First-principles data

crystal & symmetry & case & functional & remark & enthalpy of formation [eV atom⁻¹] & expt. \\
\hline
double perovskite Ca2FeMoO6 & - & - & r²SCAN+U & - & -2.55 & - \\
TiVGaC & P63/mmc & random-alloy phase & r²SCAN & - & -0.72 & - \\
Ba20Ga5Ir7O44 & Pm & - & r²SCAN & - & -2.28 & - \\
Cu2MgSiSeS3 & Pmn21 & random-alloy phase & r²SCAN & - & -0.79 & - \\
pyrochlore calcium pyroniobate & - & - & r²SCAN & - & -3.16 & Ca2Nb2O7 (P21): formation enthalpy = -3346 kJ/mol (298.15 K) \\
Ge0.867Cd0.133Te & R3m & random-alloy phase & r²SCAN+rVV10 & The semilocal gap was 0.05 eV narrower at other k-points than at the end members' valleys, so the gap is too wide by about that & -0.09 & - \\
ZnSn0.375Si0.625As2 & I-42d & random-alloy phase & r²SCAN+rVV10 & - & -0.25 & - \\
CoFeTe4 & P2/m & - & r²SCAN+rVV10 & - & -0.10 & - \\
Be0.933V0.067Te & F-43m & random-alloy phase & r²SCAN & - & -0.43 & - \\
H-type lanthanum pyrosilicate & - & - & r²SCAN & - & -3.49 & - \\
InLuO3 & Ia-3 & random-alloy phase & r²SCAN & - & -2.83 & - \\
SnSbSe2Br & P21/m & - & r²SCAN+rVV10 & - & -0.44 & - \\
AgMg2InS4 & I-42m & - & r²SCAN & - & -1.11 & - \\
YSeBr & Pmmn & - & r²SCAN+rVV10 & - & -2.17 & - \\
BaVSi2O7 & I4/m & - & r²SCAN+U & - & -3.07 & - \\
ZnGe0.25Si0.75As2 & I-42d & random-alloy phase & r²SCAN & - & -0.27 & - \\